Calculated properties

[GGA-PBEsol] hexagonal CoCu (P-6m2, #187): volume per atom = 11 Å³ per atom
[GGA-PBE] rhombohedral MgZnGe2O6 (R3, #146): volume per atom = 10 Å³ per atom
[PET-MAD-S 1.6 (machine-learned potential)] tetragonal WNbSi4 (I41/amd, #141): volume per atom = 14 Å³ per atom
[PET-OMat-S (machine-learned potential)] monoclinic In4N3Cl3 (Cm, #8): volume per atom = 22 Å³ per atom
[PET-OMAD-S (machine-learned potential)] monoclinic GaAl5As2P4 (Pm, #6): volume per atom = 21 Å³ per atom
[GGA-PBEsol] trigonal Sr2MgH6 (P-3m1, #164): volume per atom = 12 Å³ per atom
[Stillinger-Weber (force field)] trigonal CdHgSSe (P3m1, #156): volume per atom = 26 Å³ per atom
[GGA-PBE] hexagonal iron monosilicide (P63/mmc, #194): volume per atom = 12 Å³ per atom
[GGA-PBE] orthorhombic In2SiGeO7 (Imma, #74): volume per atom = 10 Å³ per atom
[MACE-MPA-0 (machine-learned potential)] tetragonal ordered HgSe0.8Te0.2 (I-4m2, #119): volume per atom = 32 Å³ per atom
[GGA-PBE] TiVSi4 (P21/m): volume per atom = 14 Å³ per atom
[CHGNet 0.3.0 (machine-learned potential)] wurtzite zinc selenide (P63mc, #186): volume per atom = 24 Å³ per atom [measured: volume = 22.39 Å³/atom (diffraction)]